Hf6CN5 (space group Cmmm) by PBEsol -> theoretical energy gap 0.00 eV
high-temperature hexagonal BaAl2O4 by DD-r2SCANH -> theoretical width of the largest electronic gap close to EF 7.235 eV, theoretical energy gap between occupied and unoccupied states 7.235 eV [experiment: BaAl2O4 (P63): optical gap 6.5 eV (roughly, at 10 K, by ultraviolet excitation spectroscopy, on a powder)]